C3H4N4Na2O7 (C2/c): theory against experiment

Volume. Calculations give 10.23 Å³/atom with r2SCAN+rVV10. Measurements give 10.78 Å³/atom (296 K, diffraction).